{"formula": "rock-salt SnSe", "sg": "Fm-3m", "case": "-2.4% biaxial strain in the (110) plane", "observed": "unstrained SnSe (Pnma): density = 6.18 g/cm³ (theoretical (fully dense) density)", "xc": "DFT (PBE)", "theoretical density [g/cm³]": 6.094, "avg. NN distance r_NN [Å]": 2.956, "distance from tin to the closest atom in its first coordination shell [Å]": 2.956, "longest Sn–X distance (X = first-shell neighbor) [Å]": 3.020, "strain perpendicular to the (110) plane [%]": 1.770}
{"formula": "orthorhombic WMo", "sg": "Cmmm", "case": "uniaxially strained by +1.6% along [001]", "xc": "DFT (PBE)", "theoretical band gap [eV]": 0.00}
{"formula": "1H-CaAlSi", "case": "(0001) biaxial strain, ε_∥ = +1.5%, ε_⊥ = 0", "xc": "DFT (PBE)", "minimum optical phonon frequency ω_min at the Γ point (imaginary modes negative) [cm⁻¹]": 106.8}
{"formula": "Cu2NiSn", "sg": "Cmcm", "case": "+1% biaxial strain in the (001) plane, other dimensions held", "xc": "DFT (PBE)", "avg. NN distance r_NN [Å]": 2.604, "distance from nickel to the closest atom in its first coordination shell [Å]": 2.652, "longest Ni–X distance (X = first-shell neighbor) [Å]": 2.912}
{"formula": "cubic Mg₃ZnTe₄", "sg": "Pm3̄m", "xc": "DFT (PBEsol)", "average volume per atom [Å³/atom]": 25.2}
{"formula": "hexagonal Hf₂Mo₂CN₃", "sg": "P6̄m2", "xc": "DFT (PBEsol)", "a-axis lattice constant [Å]": 2.973, "lattice constant c [Å]": 11.36, "theoretical density [g/cm³]": 11.51, "avg. NN distance r_NN [Å]": 2.221, "distance from hafnium to the closest atom in its first coordination shell [Å]": 2.242, "longest Hf–X distance (X = first-shell neighbor) [Å]": 2.250}
{"formula": "SnPbSSe", "case": "two-dimensional (2D) nanosheet, in-plane strain: +0.75%, biaxial", "xc": "DFT (LDA)", "avg. NN distance r_NN [Å]": 2.640, "vertical distance between the top and bottom atoms [Å]": 2.729, "distance from tin to the closest atom in its first coordination shell [Å]": 2.552, "longest Sn–X distance (X = first-shell neighbor) [Å]": 2.552}
{"formula": "monoclinic Se (elemental selenium)", "sg": "C2/m", "observed": "Se (P21/c): volume = 30.28 Å³/atom (diffraction)", "xc": "PW91", "average volume per atom [Å³/atom]": 23.2}
{"formula": "KLiTe", "sg": "P4/nmm", "case": "-1% biaxial strain in the (001) plane", "xc": "HSE03", "theoretical band gap [eV]": 3.01}
{"formula": "monoclinic HfZrS₄", "sg": "P2/m", "case": "-2% biaxial strain parallel to (100)", "xc": "PBE+D3(BJ)", "longest Hf–X distance (X = first-shell neighbor) [Å]": 2.527, "strain perpendicular to the (100) plane [%]": 0.701}
{"formula": "orthorhombic Pd₂GeSi", "sg": "Pmn2₁", "case": "uniaxially strained by +1.5% along [001]", "xc": "DFT (PBEsol)", "longest Si–X distance (X = first-shell neighbor) [Å]": 2.845, "mean transverse normal strain [%]": -0.615}
{"formula": "PbBi2Te4", "case": "sheet", "xc": "HSE06@PBE", "electron affinity χ [eV]": 4.14}
{"formula": "AlGaAs2", "sg": "Cm", "xc": "GFN1-xTB (tight binding)", "total energy with respect to the Cm-ordered phase [meV atom⁻¹]": 3.324}
{"formula": "orthorhombic NbWGeSi₃", "sg": "Amm2", "xc": "DFT (PBE)", "formation energy from the elements [eV per atom]": -0.29}
{"formula": "trigonal PbSnBi₂", "sg": "P3m1", "case": "-0.75% biaxial strain parallel to (0001)", "xc": "PW91", "mean density of states in a window of roughly ±0.2 eV centred on E_F [states/eV per atom]": 0.298}
{"formula": "monoclinic WSe₃ (tungsten triselenide)", "sg": "P2₁/c", "xc": "hybrid DFT (HSE06)", "theoretical band gap [eV]": 0.00}